r2SCAN+D3(BJ) run on Zr₂Sn₂S₇Se (P3m1) finished: volume = 23.3 Å³/atom
rigid-ion Morse (force field) run on MnZn₅O₆ (Cm) (remark: not the ground state) finished: volume = 12.0 Å³/atom
RPBE run on PbSnO₃ (Pm3̄m), at 10 GPa finished: volume = 13.8 Å³/atom; vs experimental value: PbSnO3 (Fd-3m) at ambient pressure: volume 15.39 Å³/atom (diffraction)
LDA run on TiSiC2 (P3m1), -2.4% biaxial strain in the (0001) plane finished: volume = 11.0 Å³/atom